First-principles data

1. O3PbZr2 (space group P-6m2, no. 187): DFT-PBEsol atomic volume 14.3 Å³ per atom
2. 1T-tantalum diselenide: DFT (LDA) atomic volume 20.3 Å³ per atom; vs experiment: TaSe2 (P63/mmc): volume 21.75 Å³/atom (diffraction)
3. CdHgTe3Zn (space group P3m1, no. 156): DFT-PBE atomic volume 34.2 Å³ per atom
4. Se5V2 (space group I4/mmm, no. 139), at 3 gigapascals: DFT-PBEsol atomic volume 31.3 Å³ per atom
5. O5STi (space group Pnma, no. 62), (100)-plane biaxial strain: +1.6%: PET-OMAD-S (machine-learned potential) atomic volume 14.0 Å³ per atom; vs experiment: unstrained O5STi (Pnma): volume 12.95 Å³/atom (298 K, diffraction)
6. MgNa2Sn (space group P6_3/mmc, no. 194), uniaxial strain ∥ [0001]: +2%: MACE-MPA-0+D3(BJ) (machine-learned potential) atomic volume 26.4 Å³ per atom; vs experiment: unstrained MgNa2Sn (P63/mmc): volume 27.85 Å³/atom (293 K, diffraction)
7. Al2Ni9Pd (space group P4/mmm, no. 123), (001)-plane biaxial strain: -1%: PET-OMat-S (machine-learned potential) atomic volume 11.4 Å³ per atom
8. ZrCl3 (zirconium trichloride) (space group P6_3/mcm, no. 193), (0001)-plane biaxial strain: -0.8%: r2SCAN+D3(BJ) atomic volume 25.8 Å³ per atom; vs experiment: unstrained ZrCl3 (C2/m): volume 40.84 Å³/atom (diffraction)